DFT results

| Formula | Symmetry | Case | experiment | Method | Remark | Result |
|---|---|---|---|---|---|---|
| rhombohedral BaTiO3 | R3m | +1.2% biaxial strain in the (0001) plane | - | rigid-ion Morse (force field) | doubtful | elastic strain energy 4.197 meV per atom; average in-plane stress (tensile positive) 4.290 GPa |
| Co1 Cu1 Pt1 | P3m1, no. 156 | - | - | PBE | - | magnetic moment per atom 0.63 μB per atom |
| ordered In0.5Ga0.5S | P6_3mc, no. 186 | - | - | PET-MAD-S 1.6+D3(BJ) (machine-learned potential) | without LO-TO splitting | top zone-centre optical mode 332 cm^-1 |
| Hf2Ti3N5 | R-3m | -0.5% uniaxial strain along [0001] | - | PBE | - | mean lateral strain ε_lat 0.142 % |
| ordered Ta0.5Nb0.5N | Pmmn, no. 59 | at 10 GPa | - | PBE | - | cell volume per atom 10.5 Å^3/atom |
| Mg1 O6 Sn5 | P4mm, no. 99 | - | - | rev-vdW-DF2 | - | unit cell dimension a 3.865 Å; c-axis lattice parameter 14.40 Å; density 5.511 g/cc; average nearest-neighbor distance 2.178 Å |
| Hf1 Nb1 O6 Pb2 | P4/mmm, no. 123 | +1.5% biaxial strain in the (001) plane | - | PBEsol | doubtful | elastic strain energy 6.605 meV per atom |
| Ga1 N4 Sc2 Y1 | I-4m2, no. 119 | - | - | PET-OMAD-S (machine-learned potential) | - | cell volume per atom 11.7 Å^3/atom |
| Hf2 O8 Si1 Sn1 | Cmm2, no. 35 | +1.5% biaxial strain in the (010) plane | - | PW91 | - | theoretical Eg 2.51 eV |
| ordered GeS0.5Se1.5 | - | sheet | - | PBE+SOC | - | density of states N(E) averaged over approximately EF ± 0.2 eV 0.225 states/eV per atom |
| Al2 In1 P3 | P3m1, no. 156 | +2% uniaxial strain along [1-100] | - | LAK | - | cell volume per atom 22.9 Å^3/atom |
| anti-Th3P4-type La4Sb3 | - | - | formation enthalpy -832.1 kJ/mol (300 K, direct-reaction isoperibol calorimetry) | PBEsol | - | formation energy per atom -1.15 eV/atom |
| Ni3 P1 | Pm-3m, no. 221 | - | Ni3 P1 (I-4): band gap 0 eV (a metal, no gap) | MS2 | - | theoretical Eg 0.00 eV |
| Al1 Se1 | - | sheet, +0.75% uniaxial strain along a shortest lattice vector | - | r²SCAN | - | unit cell dimension a 3.792 Å; b 9.973 Å; average nearest-neighbor distance 2.457 Å; thickness between the outermost atoms 3.167 Å; smallest first-neighbour distance of selenium 2.457 Å; d_max from Se to its first coordination shell 2.477 Å |
| Nb1 O6 Sc1 Sr2 | Pmm2, no. 25 | on the lattice of Ba2ScNbO6 | - | PBEsol | doubtful | theoretical Eg 1.64 eV |
| O6 Pb1 Sn1 Sr1 Ti1 | I-4, no. 82 | +1.5% biaxial strain in the (100) plane | - | LDA | - | c-axis lattice parameter 8.091 Å; density 7.443 g/cc; average nearest-neighbor distance 2.081 Å; smallest first-neighbour distance of oxygen 1.940 Å; d_max from O to its first coordination shell 2.081 Å; ε⊥ (normal to the (100) plane) -1.248 % |